orthorhombic LuGa2Al4P7 in Imm2
functional: DFT-PBEsol
E_f: -0.54 eV/atom

orthorhombic MgSc3Se in Cmmm
functional: DFT-r2SCAN
V/N: 24.9 Å³ per atom

orthorhombic AgCuHgGeSe4 in Aem2
functional: DFT-PBEsol
calculated electronic band gap: 0.00 eV

Gd4PdO7 in C2/m
functional: SevenNet-0 (machine-learned potential)
G_Hill: 43.21 GPa
polycrystalline Young's modulus (Hill): 115.8 GPa
Poisson's ratio (Voigt–Reuss–Hill average): 0.341
longitudinal sound velocity v_l (polycrystalline): 4.642 km s⁻¹
polycrystalline transverse sound velocity: 2.283 km s⁻¹
Θ_D (elastic): 315.6 K

orthorhombic Na2CdGeSe2Te2 in Fmm2
functional: PBE0
calculated min. direct gap: 1.811 eV

ilmenite NiTiO3 in R-3, pressurized to 4 GPa
functional: DFT-HSE06
net magnetic moment μ: 0.40 Bohr magnetons per atom
experiment: NiTiO3 (R-3) at ambient pressure: saturation moment per atom = 0.446 μB (in a saturating field, 1.5 K, pulsed-field magnetisation)

orthorhombic TeSeO4 in Ima2, biaxial ε_∥ = -4.5%, (100) plane
functional: DFT-r2SCAN
calculated electronic band gap: 3.03 eV

Fe2S3 in P-31c
functional: DFT-r2SCAN
remark: doubtful
E_f: -0.38 eV/atom

Pb2SeTe in Cm
functional: r²SCAN+rVV10
conduction-band effective mass: 0.19 m0

Sc3O in R-3c
functional: DFT-r2SCAN
density of electronic states g(E) within roughly 0.2 eV on either side of the Fermi level: 1.050 states/eV per atom

Nb6GaBi in Pm-3
functional: AM05
remark: doubtful: it includes the strain energy of another functional's geometry
E_f: -0.06 eV/atom

monoclinic SnSi5N8 in Pm
functional: DFT-PBEsol
conduction-band effective mass: 0.51 m0

monoclinic GeH4 in C2/c, pressurized to 2 GPa
functional: DFT (LDA)
harmonic average of the effective mass of holes over crystal directions: 0.512 m0

orthorhombic FeC4O4 in Ibam, same cell size and shape as RuC4O4
functional: r²SCAN+rVV10
remark: doubtful
conduction-band effective mass: 8.58 m0

monoclinic C8H4Cl2N2 in C2/c
functional: r²SCAN+D3(BJ)
lowest optical-branch frequency at the BZ center (negative for an imaginary mode): 38.29 cm^-1

orthorhombic SrNiF4 in Cmcm, same cell size and shape as SrHgF4
functional: DFT-HSE06
calculated electronic band gap: 5.44 eV

cubic Cu3CaTe4 in P-43m
functional: DFT-r2SCAN
density of electronic states g(E) within roughly 0.2 eV on either side of the Fermi level: 0.807 states/eV per atom

tetragonal Ba6MgCu in I4/mmm
functional: DFT-PBEsol
incompressibility: 13 GPa

monoclinic RuFeP4 in P2/m, biaxial ε_∥ = -1%, (001) plane
functional: rMS-RPBEl
V/N: 13.3 Å³ per atom

orthorhombic BaSrCdLaTe4 in Imma, Imma ordering, 50% unlike pairs
functional: SevenNet-0 (machine-learned potential)
E_f: -1.42 eV/atom

hexagonal YRu3AlSn in P63/mmc
functional: DFT-HSE06
remark: doubtful: it includes the strain energy of another functional's geometry
E_f: -0.31 eV/atom

Ca2OsBiO6 in R-3, -1% biaxial strain in the (0001) plane
functional: DFT-PBEsol
reflectance at 589 nm: 22.76 %
refractive index at 589 nm: 2.685
extinction coefficient at 589 nm: 0.571
refractive index at 193 nm: 1.885
extinction coefficient at 193 nm: 1.181

tetragonal TiRh4Zn2Ge in P4/mmm, P4/mmm ordering, 33% unlike pairs
functional: DFT-HSE06
density of electronic states g(E) within roughly 0.4 eV on either side of the Fermi level: 0.206 states/eV per atom

KNaPH in P3m1
functional: AM05
incompressibility: 17 GPa

cubic LaIrSi in P213, pressurized to 1 GPa
functional: DFT-r2SCAN
a: 6.394 Å
calculated density: 9.125 g/cc
mean nearest-neighbour (NN) spacing: 2.595 Å
minimum first-shell distance around Ir: 2.331 Å
longest center-to-vertex distance in the Ir coordination polyhedron: 2.331 Å
volume change: -0.845 %
experiment: LaIrSi (cubic LaIrSi type, P213) at ambient pressure: a = 6.377 Å (X-ray powder diffraction)

TiF3 in Pm-3m
functional: SOGGA
elastic modulus C12: 26.03 GPa
elastic modulus C44: 20.15 GPa
largest local magnetic moment (spin contribution): 0.914 Bohr magnetons
Poisson's ratio (Voigt–Reuss–Hill average): 0.316
longitudinal sound velocity v_l (polycrystalline): 7.724 km s⁻¹
polycrystalline transverse sound velocity: 4.008 km s⁻¹

rhombohedral Ni7Co in R-3m
functional: SevenNet-0 (machine-learned potential)
lowest optical-branch frequency at the BZ center (negative for an imaginary mode): 99.53 cm^-1

orthorhombic ZnGaSnBi3 in Imm2
functional: HISS
density of electronic states g(E) within roughly 0.2 eV on either side of the Fermi level: 0.040 states/eV per atom

triclinic C10H14O4Pt in P-1, under biaxial strain of +1% in the (001) plane, other dimensions fixed
functional: r²SCAN+rVV10
remark: doubtful
harmonic average of the effective mass of holes over crystal directions: 2.356 m0

KAlTe2 in P42/m, -3% biaxial strain in the (001) plane
functional: SOGGA
V/N: 43.5 Å³ per atom

monoclinic PtTaNbTe6 in Cm, biaxial ε_∥ = +1.5%, (001) plane
functional: DFT-HSE06
density of electronic states g(E) within roughly 0.2 eV on either side of the Fermi level: 0.195 states/eV per atom

C6H18Si2Te in C2/c
functional: SG4
conduction-band effective mass: 0.79 m0